Calculated properties

Within DFT (r2SCAN), CrB-type calcium monosilicide (Cmcm, no. 63) (at 4 GPa) is found to have a density of states within about 0.2 eV of the Fermi energy of 0.368 states/eV per atom, an intraband plasma frequency ωp (isotropic average) of 2.789 eV and a ⟨ρλ⟩ (orientational average) of 29.68 10⁻¹⁶ Ω m².
tetragonal NiCuAl (I4mm, no. 107) was studied in PW91, where its density of states within about 0.2 eV of the Fermi energy equals 0.451 states/eV per atom and its mean Fermi speed equals 6.593 10⁵ m/s.
Ti2CGa MAX phase was studied in DFT (r2SCAN), where its density of states within about 0.2 eV of the Fermi energy equals 0.330 states/eV per atom.
rutile-type palladium(II) fluoride (P42/mnm, no. 136) was studied in DFT-PBEsol, where its density of states within about 0.2 eV of the Fermi energy equals 0.759 states/eV per atom.
Experiment gives Ti (P63/mmc) a plasma energy of 2.52 eV (Drude fit by eye to infrared optical constants). Within DFT (r2SCAN), alpha-titanium is found to have a density of states within about 0.2 eV of the Fermi energy of 0.902 states/eV per atom, a mean Fermi speed of 3.160 10⁵ m/s, an intraband plasma frequency ωp (isotropic average) of 3.918 eV, a basal-plane Drude plasma energy ħω_p of 3.860 eV, a ħω_p,c of 4.032 eV and a ⟨ρλ⟩ (orientational average) of 11.98 10⁻¹⁶ Ω m².
Within DFT-PBE, δ-titanium hydride (Fm-3m, no. 225) (at 6 GPa) is found to have a density of states within about 0.2 eV of the Fermi energy of 0.562 states/eV per atom and a mean Fermi speed of 1.944 10⁵ m/s.
rock-salt silicon carbide (Fm-3m, no. 225) was studied in DFT (r2SCAN), where its density of states within about 0.2 eV of the Fermi energy equals 0.099 states/eV per atom and its energy relative to zinc blende equals 834.3 meV/atom.
Within revPBE, β-brass (CuZn) (Pm-3m, no. 221) is found to have a density of states within about 0.2 eV of the Fermi energy of 0.257 states/eV per atom and a mean Fermi speed of 13.32 10⁵ m/s.
platinum (at 2.5 GPa) was studied in DFT (LDA), where its density of states within about 0.2 eV of the Fermi energy equals 1.716 states/eV per atom and its mean Fermi speed equals 4.462 10⁵ m/s.
In experiments on NbB2 (P6/mmm), the Young's modulus is 630 GPa. Within DFT (r2SCAN), hexagonal niobium diboride is found to have a density of states within about 0.2 eV of the Fermi energy of 0.327 states/eV per atom, a mean Fermi speed of 8.532 10⁵ m/s, a Hill-averaged shear modulus GH of 212.2 GPa, a Young's modulus (Voigt–Reuss–Hill average) of 513.8 GPa, an elastic constant C11 of 610.4 GPa and an elastic constant C12 of 120.3 GPa.
Experimentally, In (I4/mmm) has a plasma energy of 10.9 eV (unrestricted Drude plus two-Lorentz fit). Within AM05, body-centered tetragonal indium is found to have a density of states within about 0.2 eV of the Fermi energy of 0.447 states/eV per atom, a mean Fermi speed of 15.34 10⁵ m/s, an intraband plasma frequency ωp (isotropic average) of 10.74 eV, a basal-plane Drude plasma energy ħω_p of 10.89 eV, a ħω_p,c of 10.44 eV and a ⟨ρλ⟩ (orientational average) of 7.000 10⁻¹⁶ Ω m².
SrCd2Si2 (I4/mmm) (on the lattice of SrCd2Ge2) was studied in DFT-PBEsol, where its density of states within about 0.2 eV of the Fermi energy equals 0.423 states/eV per atom.
alpha-Sn (Fd-3m) (-3% biaxial strain in the (001) plane, other dimensions held) was studied in DFT (r2SCAN), where its density of states within about 0.2 eV of the Fermi energy equals 0.017 states/eV per atom, its total energy per atom referenced to zero strain equals 21.13 meV/atom and its mean in-plane normal stress in the tension-positive convention equals -3.416 GPa.
Within DFT-PBE, tetragonal NiCoSi2 (P4/mmm, no. 123) (cell parameters taken from RuCoSi2) is found to have a density of states within about 0.2 eV of the Fermi energy of 0.647 states/eV per atom and a mean Fermi speed of 3.718 10⁵ m/s.
When Ru (P63/mmc) is measured, the shear modulus is 173 GPa (hcp, 298 K, annealed), the Young's modulus is 417 GPa (cph), the C11 is 576.3 GPa and the C12 is 188 GPa. Within DFT (LDA), ruthenium is found to have a density of states within about 0.2 eV of the Fermi energy of 0.741 states/eV per atom, a mean Fermi speed of 7.196 10⁵ m/s, a Hill-averaged shear modulus GH of 220.4 GPa, a Young's modulus (Voigt–Reuss–Hill average) of 552.3 GPa, an elastic constant C11 of 658.0 GPa and an elastic constant C12 of 227.0 GPa.
WMoCSi (Pmm2) was studied in revTPSS, where its density of states within about 0.2 eV of the Fermi energy equals 0.464 states/eV per atom and its mean Fermi speed equals 3.892 10⁵ m/s.
Within DFT (r2SCAN), tetragonal dihafnium silicide (I4/mcm, no. 140) is found to have a density of states within about 0.2 eV of the Fermi energy of 0.362 states/eV per atom.
L12 scandium trialuminide was studied in DFT (r2SCAN), where its density of states within about 0.2 eV of the Fermi energy equals 0.290 states/eV per atom.
cubic TiCu2Al (Fm-3m, no. 225) (at 4 GPa) was studied in DFT (LDA), where its density of states within about 0.2 eV of the Fermi energy equals 0.410 states/eV per atom and its mean Fermi speed equals 5.038 10⁵ m/s.
Within DFT (r2SCAN), tetragonal BeSTe4 (I-4, no. 82) is found to have a density of states within about 0.2 eV of the Fermi energy of 0.146 states/eV per atom.
tetragonal LuRu2Si2 (I4/mmm, no. 139) was studied in LAK, where its density of states within about 0.2 eV of the Fermi energy equals 0.468 states/eV per atom.
α′-Ag3In (at 2.5 GPa) was studied in r2SCAN+D3(BJ) (remark: doubtful), where its density of states within about 0.2 eV of the Fermi energy equals 0.276 states/eV per atom.
TaMoN (P4/nmm) was studied in DFT (LDA), where its density of states within about 0.2 eV of the Fermi energy equals 0.249 states/eV per atom.
tetragonal HfZrCN (P4/mmm, no. 123) was studied in DFT (r2SCAN), where its density of states within about 0.2 eV of the Fermi energy equals 0.222 states/eV per atom, its mean Fermi speed equals 9.035 10⁵ m/s, its Hill-averaged shear modulus GH equals 195.8 GPa, its Young's modulus (Voigt–Reuss–Hill average) equals 468.5 GPa, its elastic constant C11 equals 508.8 GPa and its elastic constant C12 equals 147.5 GPa.